First-principles data

PBE run on Ti2SeS (Pmm2) (remark: doubtful) finished: near-Fermi-level density of states (DOS, window half-width ≈ 0.2 eV) = 0.238 states/eV per atom
LDA run on CoNi2Sn6 (P-3m1, trigonal) finished: near-Fermi-level density of states (DOS, window half-width ≈ 0.2 eV) = 0.473 states/eV per atom
r²SCAN run on TiWCN (R3m, rhombohedral) finished: near-Fermi-level density of states (DOS, window half-width ≈ 0.2 eV) = 0.316 states/eV per atom, average Fermi velocity = 6.419 10⁵ m/s
PBEsol run on SiSn (Cm, monoclinic), (100) in-plane biaxial strain of +2% finished: near-Fermi-level density of states (DOS, window half-width ≈ 0.2 eV) = 0.063 states/eV per atom, strain-induced change in total energy = 8.278 meV per atom, mean in-plane stress (negative in compression) = 2.436 GPa
r²SCAN run on SiC (P-6m2, hexagonal) finished: near-Fermi-level density of states (DOS, window half-width ≈ 0.2 eV) = 0.258 states/eV per atom, average Fermi velocity = 11.46 10⁵ m/s, relative energy E_rel (reference: P3m1 structure) = 1470 meV per atom
PBEsol run on C11b WSi2 finished: near-Fermi-level density of states (DOS, window half-width ≈ 0.2 eV) = 0.085 states/eV per atom, Hill shear modulus = 199.5 GPa, Hill Young's modulus E_H = 465.7 GPa, relative energy E_rel (reference: P6222 structure) = -66.50 meV per atom, Hill-averaged Poisson ratio = 0.167, longitudinal sound velocity v_l (polycrystalline) = 7.099 km/s [measured: shear modulus 204 GPa, Young's modulus 468 GPa, Poisson's ratio 0.15 (single crystal, ultrasonic pulse echo at room temperature)]
rev-vdW-DF2 run on NbTaSeTe3 (P3m1, trigonal) finished: near-Fermi-level density of states (DOS, window half-width ≈ 0.2 eV) = 1.011 states/eV per atom
PBE run on NbSe2, two-dimensional structure, ε_biax = +1.2% in plane finished: near-Fermi-level density of states (DOS, window half-width ≈ 0.2 eV) = 0.931 states/eV per atom, strain-induced change in total energy = 3.135 meV per atom, mean normal membrane stress (tension positive) = 1.344 N/m
BLYP run on ScMoC2 (P6_3/mmc, hexagonal) finished: near-Fermi-level density of states (DOS, window half-width ≈ 0.2 eV) = 0.677 states/eV per atom
PBE run on CaPbNb2O6 (Amm2, orthorhombic) finished: near-Fermi-level density of states (DOS, window half-width ≈ 0.2 eV) = 0.323 states/eV per atom
WC run on AgAuCd2Bi2 (R3m), -0.5% biaxial strain in the (0001) plane finished: near-Fermi-level density of states (DOS, window half-width ≈ 0.2 eV) = 0.360 states/eV per atom
LDA run on WMoSb2Cl2 (P-6m2, hexagonal) finished: near-Fermi-level density of states (DOS, window half-width ≈ 0.2 eV) = 0.899 states/eV per atom
LDA (VWN) run on Ta4GeC3 (P-43m, cubic), under uniaxial strain of +1.5% in the [001] direction finished: near-Fermi-level density of states (DOS, window half-width ≈ 0.2 eV) = 0.364 states/eV per atom
PBE run on BaCdSn2 (Amm2, orthorhombic) finished: near-Fermi-level density of states (DOS, window half-width ≈ 0.2 eV) = 0.441 states/eV per atom, average Fermi velocity = 6.024 10⁵ m/s
PBE+D3 run on CuTe, two-dimensional structure (remark: doubtful) finished: near-Fermi-level density of states (DOS, window half-width ≈ 0.2 eV) = 0.319 states/eV per atom
r²SCAN run on Fe5Co2Pt2Ni (P4/mmm), -2% uniaxial strain along [110] finished: near-Fermi-level density of states (DOS, window half-width ≈ 0.2 eV) = 0.596 states/eV per atom, spin polarisation in the vicinity of the Fermi level = -56.30 %, maximum spin magnetic moment on a single atom = 3.056 μ_B